DFT results

PBEsol run on Zn₄MgS₄Se in R3m finished: hole mass (harmonic mean over directions) = 0.418 m_e
PBEsol run on ordered Sc₀.₈Al₀.₂N in R3̄m, -2.4% strain applied along the [0001] axis finished: lattice constant a = 3.128 Å, lattice constant c = 37.05 Å, density = 4.395 g/cm³, mean distance to the nearest neighbour = 2.178 Å, shortest distance from N to its first shell of neighbours = 2.112 Å, longest distance from N to its first shell of neighbours = 2.209 Å
PBE+D3(BJ) run on TiMoS4 in P-6m2 finished: lattice constant a = 3.219 Å, lattice constant c = 11.86 Å, density = 4.246 g/cm³, mean distance to the nearest neighbour = 2.410 Å, shortest distance from Mo to its first shell of neighbours = 2.414 Å, longest distance from Mo to its first shell of neighbours = 2.414 Å
MACE-MPA-0 (machine-learned potential) run on AuCrV₂ in P4/mmm (remark: doubtful: it relaxed to a cell whose proportions differ from the given one's by over 8%; without LO-TO splitting) finished: highest zone-center phonon = 216 cm⁻¹
PBE run on Mg₃P₂ in Pn3̄m, +0.75% isotropic strain within the (111) plane finished: volume = 22 Å³ per atom; vs measured: unstrained Mg3P2 (Pn-3m): volume = 20.75 Å³/atom (diffraction)
PBE+D3(BJ) run on WSSe in P-6m2 finished: hole mass (harmonic mean over directions) = 0.715 m_e
r2SCAN run on MnCuSb in I4̄m2, +2% isotropic strain within the (100) plane finished: magnetic moment = 0.0 μB per atom
PBE run on Sc6Ni7Tl8Ga8 in Fm-3m finished: magnetic moment = 0.0 μB per atom